Calculated properties

Ti8C4N3O [R-3m], B substituting for C (site 1 of 2), 1 in 8 / OFR2 (remark: doubtful: it includes the strain energy of another functional's geometry) / substitution energy 1.21 eV
PbO (lead(II) oxide) [P4/nmm, no. 129] / SevenNet-0+D3(BJ) (machine-learned potential) (remark: doubtful: it relaxed to a cell whose proportions differ from the given one's by over 8%) / volume 19.9 Å³/atom; vs experiment: volume = 19.63 Å³/atom (78 K, diffraction)
Sc4AsSe4 [I4/m, no. 87], (001)-oriented surface, 5.4 Å thick / r²SCAN / work function 3.61 eV
intermetallic Nb2Pt2Ag3Pd5 [Cm, no. 8] / HSE / density of states within about 0.4 eV of the Fermi level 0.334 states/eV per atom / energy of mixing from NbPtPd4 and NbPtAg4 in the Cmmm structure -53.21 meV/atom
Sn4SbP2 [R-3m, no. 166] / GGA-PBEsol / formation energy -0.04 eV/atom
Sc2O2ClBr, tellurium substituting for bromine (Te_{Br}) in a sheet, on 1 of 4 sublattice sites / r²SCAN+D3(BJ) (remark: doubtful: it includes the strain energy of another functional's geometry) / substitution energy 3.05 eV
AgCu2PS4 [Pmn2_1, no. 31], cadmium substituting for silver (Cd_{Ag}), on 1 of 4 sublattice sites / r²SCAN / substitution energy 0.61 eV
PtNi2Si3 [R3m], (11-20) surface, 5.6 Å film / HSE12 / density of states within about 0.2 eV of the Fermi level 0.232 states/eV per atom
intermetallic TaW2Mo [Immm, no. 71], (010)-oriented surface, 8.9 Å thick / vdW-DF3-opt1 / density of states within about 0.2 eV of the Fermi level 0.681 states/eV per atom
intermetallic RuCuAl4 [P4/nbm, no. 125], (101)-oriented surface, 11.7 Å thick / GGA-PBEsol / surface energy 1.55 J/m2
YRhNiB2C [I-4m2, no. 119], (100)-oriented surface, 7.2 Å thick / LDA (remark: doubtful: it includes the strain energy of another functional's geometry) / surface energy 2.56 J/m2
MgY2Rh [P4/mmm], In substituting for Mg, 1 in 8 / r²SCAN / substitution energy -1.19 eV
hafnium titanium carbide HfTi4C5 [I4/m, no. 87], (110)-oriented surface, 9.8 Å thick / LDA (remark: doubtful: it includes the strain energy of another functional's geometry) / surface energy 2.95 J/m2
CaCo2SiP [I4mm], Rh substituting for Co, 1 in 10 / r²SCAN+rVV10 / substitution energy -0.72 eV
intermetallic TaMoRh3Co3 [P-6m2, no. 187] / HSE12 / density of states within about 0.4 eV of the Fermi level 0.275 states/eV per atom / spin polarisation near the Fermi level -13.75 % / largest spin moment on one atom 2.033 μB
yttrium chromium carbide Y2Cr2C3 [C2/m, no. 12], boron substituting for carbon (B_{C}) (3-fold site), on 1 of 12 sublattice sites / HSE / substitution energy 0.17 eV